* 2H-Se2W, under biaxial strain of -0.5% in the (0001) plane: GFN1-xTB (tight binding) mean atomic volume 18.7 Å³ per atom [observed: unstrained Se2W (P63/mmc): volume 20.15 Å³/atom (diffraction)]
* orthorhombic ordered In0.75Ga0.25P (Pmm2, orthorhombic): DFT (PBEsol) longest In–neighbour distance in the first coordination sphere 2.554 Å
* monoclinic ordered Nb0.5Ta0.5VO4 (Pm, monoclinic), under biaxial strain of +0.5% in the (001) plane: MACE-MPA-0 (machine-learned potential) E_strain 0.425 meV/atom, ⟨σ∥⟩ (tension positive) 1.151 GPa
* W4Mo (Fmmm), -1.5% biaxial strain in the (100) plane: DFT (PBE) electronic DOS in a window of about ±0.2 eV centered on the Fermi energy 0.498 states/eV per atom, E_strain 11.94 meV/atom, ⟨σ∥⟩ (tension positive) -7.988 GPa
* orthorhombic Be4HgSSe4 (Imm2, orthorhombic): DFT (PBEsol) (remark: without LO-TO splitting) highest Γ-point phonon frequency 588 cm⁻¹
* Br6SnZn, sheet, biaxial strain ε∥ = +1%: RPBE+D3 electron affinity (EA) 5.09 eV
* CuInO2 (P63/mmc), on the lattice of CuScO2: DFT (PBEsol) Hill shear modulus 23.38 GPa, VRH-averaged elastic modulus E 67.38 GPa, second-order elastic constant C11 230.1 GPa, second-order elastic constant C12 121.0 GPa, second-order elastic constant C13 171.9 GPa
* NaCl-type ErSb, under biaxial strain of +2% in the (111) plane: DFT (PBE) lattice parameter a 6.272 Å, density ρ 7.793 g/cm^3, mean nearest-neighbour distance 3.136 Å, min. Sb–1NN distance 3.136 Å, longest Sb–neighbour distance in the first coordination sphere 3.136 Å, perpendicular strain ε⊥ along the (111) normal -2.760 % [observed: unstrained ErSb (NaCl type, Fm-3m): a = 6.106 Å]
* cubic Fe (Fm-3m, cubic): DFT (PBEsol) second-order elastic constant C44 261.6 GPa, νH 0.238, isotropic aggregate VP 7.655 km/s, speed of sound (shear waves, polycrystal) 4.487 km/s, Debye temperature from elastic wave velocities 689.8 K [observed: Fe (Im-3m): longitudinal speed of sound 5960 m/s, Debye temperature 453 K (calorimetric, heat capacity Debye fit); Fe (α, Im-3m): transverse speed of sound 3.24 km/s (298 K); Fe (α, bcc, Im-3m): Poisson's ratio 0.29]
* monoclinic ordered Hf0.5Ti0.5O2 (P2_1/c, monoclinic), +2.25% [001]/[010] shear strain: SevenNet-l3i5+D3(BJ) (machine-learned potential) E_strain 3.248 meV/atom, shear stress 4.016 GPa
* hcp Cu (P63/mmc), +1% biaxial strain in the (0001) plane: GFN1-xTB (tight binding) (remark: without LO-TO splitting) highest Γ-point phonon frequency 150 cm⁻¹
* monoclinic Al2Ga3InP6 (Cm, monoclinic), under biaxial strain of +1.6% in the (100) plane: DFT (PBE) longest Al–neighbour distance in the first coordination sphere 2.437 Å, perpendicular strain ε⊥ along the (100) normal -0.734 %
* orthorhombic ordered Ge0.375Si0.625 (Cmm2, orthorhombic): r2SCAN meta-GGA mean atomic volume 21.0 Å³ per atom
* TiNiSi2 (P4/mmm), -1.5% biaxial strain in the (001) plane: DFT (PBEsol) perpendicular strain ε⊥ along the (001) normal 1.279 %
* 2H-GaSb: PET-OMat-S (machine-learned potential) frequency of the lowest Γ-point optical mode (negative values denote imaginary frequencies) 39.84 cm⁻¹
* Bi3S3SbTe3, sheet, biaxial strain ε∥ = +1%: PBE+D3 (remark: doubtful) E_vac − E_VBM 5.57 eV
* KLiTa2O6 (R32): DFT (PBE) (remark: doubtful: it includes the strain energy of another functional's geometry) E_f -2.59 eV atom⁻¹
* CuI, sheet: HSE06 hybrid DFT calculated energy gap 3.38 eV
* CuCrSnS4 (Imma): PBEsol+U maximum local spin moment 3.121 Bohr magnetons
* Mg2TlAlCl8 (Cmmm), at 1.5 GPa: DFT (PBEsol) (remark: doubtful) hole effective mass (harmonic mean over directions) 0.585 mₑ
* rutile O2Ti: DFT-LDA (remark: doubtful) static k value 178.1 [observed: static permittivity 100 (rutile, static)]
* hexagonal MoS4Ta (P-6m2, hexagonal): r2SCAN meta-GGA electronic DOS in a window of about ±0.2 eV centered on the Fermi energy 0.376 states/eV per atom
* hexagonal LaNaPd10 (P6/mmm, hexagonal): SevenNet-l3i5 (machine-learned potential) E_f -0.29 eV atom⁻¹
* tetragonal Cr2LaO7Sr2 (I4mm, tetragonal): PBE+U mean atomic volume 12.9 Å³ per atom